DFT results

Compound & Space group & Case & Theory & Atomic volume [Å³/atom] & expt. \\
\hline
monoclinic NiB (nickel monoboride) & P2$_1$/m & - & r2SCAN meta-GGA & 7.9 & NiB (Cmcm): volume = 8.02 Å³/atom (diffraction) \\
trigonal BaO$_6$SbV & P312 & - & r2SCAN meta-GGA & 14.9 & - \\
orthorhombic Al$_3$PtZr$_2$ & Cmmm & - & DFT (PBEsol) & 17.3 & - \\
orthorhombic ClLaSe & Pnma & - & HSE06 hybrid DFT & 25.2 & - \\
tetragonal perovskite strontium hafnate & - & (110) in-plane biaxial strain of +1.5% & r2SCAN meta-GGA & 14.0 & - \\
hexagonal AlHKP & P6$_3$mc & - & WC & 20.0 & - \\
Y4PSb3 & Cmmm & - & PET-OMat-S (machine-learned potential) & 28.0 & - \\
Al3P2Sb & P3m1 & -1.6% uniaxial strain along [11-20] & mBEEF & 22.9 & - \\
orthorhombic CaMgP$_2$Sr & Cmc2$_1$ & - & HSE06 hybrid DFT & 24.9 & - \\
W2Nb2Ge3Si5 & P4mm & - & r2SCAN+rVV10 & 14.5 & - \\
tetragonal CuNb$_8$ & I4/mmm & - & r2SCAN meta-GGA & 17.4 & - \\
trigonal HfS$_3$Se$_3$Zr$_2$ & P3m1 & - & rVV10 & 24.4 & - \\
tetragonal IrMo$_2$Rh & P4/mmm & (001) in-plane biaxial strain of +2.4% & AM05 & 14.7 & - \\
trigonal GaInSeTe & P3m1 & (0001) in-plane biaxial strain of -0.5% & MACE-MPA-0+D3(BJ) (machine-learned potential) & 29.6 & - \\
rhombohedral MgO$_6$Sc$_2$Si & R$\bar{3}$ & - & PET-OMat-S (machine-learned potential) & 10.2 & - \\
rhombohedral GeMgS$_3$ & R$\bar{3}$ & - & HSE06 hybrid DFT & 18.9 & - \\
monoclinic GePbSe$_2$Sn$_2$Te$_2$ & Pm & (001) in-plane biaxial strain of -1.6% & rVV10 & 30.3 & - \\
monoclinic AsAu$_2$Cs$_3$NaP & Pm & - & PET-MAD-S 1.6 (machine-learned potential) & 37.1 & - \\
orthorhombic F$_3$KLi$_2$ & Immm & (010) in-plane biaxial strain of -0.8% & HISS & 11.4 & - \\
FrTl2NbS4 & I-42m & -0.8% uniaxial strain along [110] & r2SCAN meta-GGA & 32.6 & - \\
cubic BiK$_2$O$_6$Ta & Fm$\bar{3}$m & - & r2SCAN meta-GGA & 13.5 & - \\
tetragonal NiSiZr$_4$ & I422 & - & vdW-DF3-opt2 & 18.5 & - \\
cubic Ru$_2$VZr & Fm$\bar{3}$m & - & HSE06 hybrid DFT & 15.1 & - \\
orthorhombic Co$_5$Ga & Cmmm & - & N12 & 10.8 & - \\
Zn4SeTe3 & P-4m2 & - & DFT-LDA & 25.9 & - \\
orthorhombic Ge$_2$HfSiTi$_2$Zr$_3$ & Amm2 & - & HSE06 hybrid DFT & 18.4 & - \\
rhombohedral CdMg$_2$Sn$_2$Te$_5$ & R3m & - & DFT (PBEsol) & 37.1 & - \\
monoclinic InSn$_4$Sr & C2/m & - & DFT-LDA & 27.6 & - \\
Mg4CuGa & I422 & - & vdW-DF3-opt1 & 18.6 & - \\
orthorhombic CdCu$_2$Ru$_2$Zn$_3$ & Fmmm & - & AM05 & 13.4 & - \\
cubic AuPdTi$_2$ & Fm$\bar{3}$m & - & PET-OMat-S (machine-learned potential) & 16.7 & - \\
rhombohedral AsISr$_2$ & R$\bar{3}$m & ε_[1$\bar{1}$00] = -1.5%, uniaxial & CHGNet 0.3.0+D3(BJ) (machine-learned potential) & 33.8 & - \\